1. Al2GaP3Ge3S3 in P31m, trigonal: LDA volume per atom 21.0 A^3/atom
2. Nb3Mo in Cmcm, orthorhombic: PBEsol volume per atom 16.8 A^3/atom
3. Mg2PbSiAs4 in I-4, tetragonal: LAK volume per atom 27.1 A^3/atom
4. In in P63/mmc, hexagonal, relaxed from P63/mmc: GAM volume per atom 27.5 A^3/atom; vs lab value: In (I4/mmm): volume 26.14 Å³/atom (diffraction)
5. NbWSiP in Imm2, orthorhombic: r²SCAN+D3(BJ)-ATM volume per atom 15.3 A^3/atom
6. Pb2SnF8 in C2/m: LDA volume per atom 15.6 A^3/atom
7. ScPdZnSn in F-43m, cubic: r2SCAN volume per atom 17.8 A^3/atom
8. Mg3Zr2TiPd6 in Immm: BEEF-vdW volume per atom 17.4 A^3/atom
9. rock salt ScSe in Fm-3m, cubic, +1% equibiaxial strain in (001): MACE-MPA-0 (machine-learned potential) volume per atom 20.7 A^3/atom; vs lab value: unstrained ScSe (Fm-3m): volume 20.09 Å³/atom (diffraction)
10. CdInGaSnAs4 in I-4, tetragonal: HISS volume per atom 26.4 A^3/atom
11. CsBe4P3 in P4/mmm, tetragonal, +1% strain applied along the [100] axis: LAK volume per atom 17.5 A^3/atom
12. TiZrNi in I4mm, tetragonal: LDA volume per atom 15.4 A^3/atom
13. CoNiAl2 in Cm, monoclinic: optB88-vdW volume per atom 12.3 A^3/atom
14. TiZrGe2As2 in P4mm, tetragonal: PBEsol volume per atom 17.3 A^3/atom
15. Zn8SeTe7 in P3m1, -1% biaxial strain in the (10-10) plane: HSE06 volume per atom 27.9 A^3/atom
16. Zn5CdTe5Se in Cm, monoclinic: HSE06 volume per atom 29.0 A^3/atom
17. ZrS in P4/nmm, tetragonal: r2SCAN volume per atom 18.0 A^3/atom; vs lab value: volume 19.88 Å³/atom (diffraction)
18. Sc5AlN6 in Pmmm, orthorhombic: vdW-DF3-opt1 volume per atom 10.8 A^3/atom
19. CsKGaCl5 in Imm2, orthorhombic: r2SCAN volume per atom 32.4 A^3/atom
20. ordered Mg0.5Zn0.5O in I41/amd, tetragonal, -2.4% strain applied along the [001] axis: PBEsol volume per atom 9.5 A^3/atom
21. HfZrIn in P4/nmm, tetragonal: MACE-MPA-0 (machine-learned potential) volume per atom 23.3 A^3/atom
22. ordered Hf0.5Ti0.5S2 in C2/c, monoclinic: r²SCAN+rVV10 volume per atom 20.8 A^3/atom
23. FrRbAg2Se2 in C2/m, monoclinic: PET-MAD-S 1.6+D3(BJ) (machine-learned potential) volume per atom 31.0 A^3/atom
24. Ru3Mo3Al2 in R32, rhombohedral: r2SCAN volume per atom 14.5 A^3/atom